Computed values

crystal  symmetry  case  theory  remark  result  experiment
Ba2CaWSe6  I4/m  -  PBE  doubtful: it includes the strain energy of another functional's geometry  energy of formation -1.18 eV per atom  -
CdSnO2  P4/nmm  at 1 GPa  LDA  -  volume 14.9 Å³ per atom  -
rutile GeO2  P42/mnm, tetragonal  -  r²SCAN  -  computed band gap 2.68 eV  band gap = 4.68 eV (rutile, 10 K, optical absorption)
Ga4AlAs5  Imm2  +2.25% uniaxial strain along [010]  r²SCAN  -  lattice constant a 4.009 Å; lattice constant b 20.48 Å; lattice constant c 5.614 Å; density 4.903 g/cm³; mean distance to the nearest neighbour 2.456 Å; shortest distance from Al to its first shell of neighbours 2.452 Å  -
K2BiNbO6  Fm-3m, cubic  -  PBE  doubtful  hole mass (harmonic mean over directions) 1.448 m_e  -
Hf2CN  P4/mmm  +2% biaxial strain in the (100) plane  r²SCAN  -  density of states within about 0.2 eV of the Fermi level 0.218 states/eV per atom; mean Fermi velocity 9.259 10⁵ m/s  -
AlSb  Pa-3, cubic  -  PBE+D4  -  energy relative to the wurtzite structure 68.66 meV/atom  -
Al2AsSb  P-4m2, tetragonal  under biaxial strain of +1% in the (001) plane  HSE06  -  computed smallest direct gap 1.378 eV  -
CdCu3S4  P4mm, tetragonal  -  r2SCAN+rVV10  -  computed band gap 0.00 eV  -
DyTiSi  P4/nmm, tetragonal  -  PBE  -  density of states within about 0.2 eV of the Fermi level 2.774 states/eV per atom; spin polarisation near the Fermi level -60.43 %; largest spin moment on one atom 4.777 μB  ordered moment = 9.4 μB (for Dy, 2 K, neutron powder diffraction)
Mo4S5Se3  Pm, monoclinic  Pm configuration, 55% heteroatomic pairs  PBE+D3(BJ)  -  volume 18.2 Å³ per atom  -
In3V2As3  R32, rhombohedral  -  PBEsol  -  net moment 0.53 μB per atom  -
Ge2CO2  I-4m2, tetragonal  under biaxial strain of -2% in the (001) plane  PBE+D3(BJ)  -  lattice constant a 3.068 Å; lattice constant c 12.77 Å; density 5.229 g/cm³; mean distance to the nearest neighbour 1.834 Å; shortest distance from O to its first shell of neighbours 1.811 Å; longest distance from O to its first shell of neighbours 1.811 Å  -
TiTaSiGe  Pmmm, orthorhombic  under biaxial strain of -2% in the (001) plane  r²SCAN  -  density of states within about 0.2 eV of the Fermi level 0.435 states/eV per atom; energy relative to the unstrained cell 8.318 meV/atom; mean in-plane stress, positive in tension -4.120 GPa  -
Ba4MgZr5O15  Cmmm  -  r²SCAN  -  mean electron mass 0.89 electron masses  -
Sr2HfZrO6  P4/mmm  on the lattice of Ba2HfZrO6  HSE03  -  computed band gap 4.69 eV  -
Zr3TiSe8  Pmm2, orthorhombic  -  LDA  doubtful: it includes the strain energy of another functional's geometry  energy of formation -1.16 eV per atom  -
HfWCSi  R3m  -3% biaxial strain in the (0001) plane, other dimensions held  PBEsol  -  mean distance to the nearest neighbour 2.243 Å; shortest distance from W to its first shell of neighbours 2.101 Å; longest distance from W to its first shell of neighbours 2.101 Å  -
SbGaSe2Te  C2/m, monoclinic  -  r2SCAN+D3(BJ)  -  lattice constant a 19.33 Å; lattice constant b 3.923 Å; lattice constant c 6.933 Å; density 6.062 g/cm³; mean distance to the nearest neighbour 2.693 Å; β of the conventional cell 96.02 °  -
hexagonal MnAs  -  -  PBE  -  energy of formation -0.24 eV per atom  formation enthalpy = -59 kJ/mol (single crystal, 298.15 K)
YSc6InN8  C2/m  -  PW91  -  computed smallest direct gap 0.453 eV  -
Ga5AlP5As  Cm  -  LDA  -  volume 20.3 Å³ per atom  -
rock-salt MnTe  Fm-3m  on the lattice of CrTe  PET-OMat-S (machine-learned potential)  -  shear modulus (Hill average) 22.40 GPa; Young's modulus (Hill average) 59.74 GPa; elastic constant C11 115.2 GPa; elastic constant C12 32.13 GPa; elastic constant C44 14.42 GPa; Poisson's ratio (Hill average) 0.334  MnTe (F-43m): Young's modulus = 34 GPa (film, nanoindentation on the)
Ca3SnI8  P3m1, trigonal  -  optB88-vdW  -  hole mass (harmonic mean over directions) 2.524 m_e  -